First-principles data

[HSE06] HgCdSe2 (#156): calculated band gap Eg = 0.6 eV
[PBE] CdHgSTe (#115): volume = 31 A^3/atom
[PBEsol] GeIn2S2Te2 (I-4m2): D_calc = 5.978 g/cm3, average nearest-neighbour interatomic distance = 2.659 Å, length of lattice vector a = 5.814 Å, cell parameter along the c axis = 10.22 Å, average of the 6 shortest interatomic distances from the In site = 2.847 Å
[PET-OMAD-S (machine-learned potential)] Al2In4P5Sb (#6), -1.5% [001] uniaxial strain: E_strained − E_unstrained = 1.744 meV/atom, tension-positive uniaxial stress = -1.487 GPa
[PET-OMAD-S (machine-learned potential)] AuBe5-type Cu5Lu, (001)-plane biaxial strain: +2%, cell clamped out of plane: E_strained − E_unstrained = 8.432 meV/atom, ⟨σ∥⟩ (tension positive) = 4.771 GPa
[PBEsol] NbTaN2 (#187): enthalpy of formation = -1.4 eV per atom
[rigid-ion Morse (force field)] Ba2SnO4 (barium orthostannate) (#139): elastic constant C44 = 30.43 GPa, Poisson's ratio (Voigt–Reuss–Hill average) = 0.292, polycrystalline longitudinal sound velocity = 4.998 km s⁻¹, vt (polycrystal) = 2.710 km s⁻¹, ΘD (elastic) = 354.6 K
[HSEsol] σ-nickel pyrophosphate, ε_biax = +1% in the (001) plane (remark: not the ground state): net spin moment = 0.4 Bohr magnetons per atom
[EAM (force field)] FeCoNi2 (P-3m1): elastic constant C44 = 57.56 GPa, Poisson's ratio (Voigt–Reuss–Hill average) = 0.326, polycrystalline longitudinal sound velocity = 5.349 km s⁻¹, vt (polycrystal) = 2.717 km s⁻¹, ΘD (elastic) = 406.4 K
[LAK] WTeMoO9 (#156): calculated band gap Eg = 1.7 eV
[r2SCAN] Cu2AgWTi (#107): enthalpy of formation = 0.3 eV per atom
[PBEsol] In2TlP3 (#156), +4.5% [1-100] uniaxial strain (remark: without LO-TO splitting): highest Γ-point phonon frequency = 317 cm^-1
[PBEsol0] In3AlPAs3 (P3m1): calculated minimum direct band gap = 1.508 eV
[PBE+D3(BJ)] WMoS2Se2 (P-6m2), -0.5% biaxial strain in the (0001) plane: calculated minimum direct band gap = 1.254 eV; vs lab value: WMoS2Se2 (alloy, P63/mmc): optical gap 1.74 eV (nanostructure, UV-Vis absorbance)
[LDA] simple cubic silicon: volume = 16 A^3/atom; vs lab value: Si (Fd-3m): volume 20.02 Å³/atom (diffraction)
[PBEsol] wurtzite ZnTe (P63mc): GH = 23.71 GPa, Hill-averaged Young's modulus = 61.49 GPa, elastic constant C11 = 84.59 GPa, elastic constant C12 = 37.64 GPa, elastic constant C13 = 27.33 GPa; vs lab value: ZnTe (F-43m): shear modulus 23.5 GPa, Young's modulus 61.1 GPa
[SevenNet-0 (machine-learned potential)] NiCoRuSi6 (#156), P = 20 GPa (remark: doubtful: it relaxed to a cell whose proportions differ from the given one's by over 8%): volume = 12 A^3/atom
[PBE] rhombohedral perovskite potassium niobate, initialized in the R3m phase: volume = 13 A^3/atom; vs lab value: KNbO3 (P4mm): volume 12.98 Å³/atom (diffraction)
[SCAN] Al2NiCo (#25), -0.5% [001] uniaxial strain: calculated band gap Eg = 0.0 eV
[PBEsol] SnGeSi2O8 (Cmmm), at 10 GPa: calculated minimum direct band gap = 2.973 eV
[PBEsol] PbRb2O2 (#19): enthalpy of formation = -1.2 eV per atom
[revTPSS] GeWO5 (#107): calculated band gap Eg = 1.9 eV
[PBE] PdAu3Ag (P3m1): volume = 20 A^3/atom
[MACE-MPA-0 (machine-learned potential)] GdZnTl (P63/mmc): incompressibility = 56 GPa
[PET-OMAD-S+D3(BJ) (machine-learned potential)] Mo2W2S7Te (#156), (0001)-plane biaxial strain: +2.25%, cell clamped out of plane: E_strained − E_unstrained = 15.40 meV/atom, ⟨σ∥⟩ (tension positive) = 6.142 GPa
[r2SCAN] Ni2Pd (#71): electronic density of states near the Fermi level (within about 0.2 eV) = 1.236 states/eV per atom, ⟨vF⟩ = 3.015 10⁵ m/s, spin polarisation in the vicinity of the Fermi level = -77.98 %, largest single-site spin moment (m_max) = 0.913 μB
[HSE06] Mg2SiO4 (magnesium orthosilicate) (#227): calculated band gap Eg = 6.9 eV; vs lab value: Mg2SiO4 (forsterite, Pnma): optical gap 7.5 eV (single crystal, onset of absorption, possibly excitonic, band gap may be higher, optical transmission)
[PBE] HgCdBr4, 2D form: electron effective mass = 0.48 m₀
[r2SCAN+rVV10] Ge2Si3C3Sn2 (#160) (remark: doubtful): electronic density of states near the Fermi level (within about 0.2 eV) = 0.137 states/eV per atom
[PBE] ZrTiS4 (P-4m2): volume = 20 A^3/atom
[PBE] SnInLa4Si4 (#83), P = 4.5 GPa: ΔV/V0 = -6.510 %
[HSE06] Pb4SSeTe2 (#25), ε_biax = +0.8% in the (001) plane (remark: doubtful: the step to a band edge, which was taken from another method's bands, may not hold here): calculated minimum direct band gap = 1.043 eV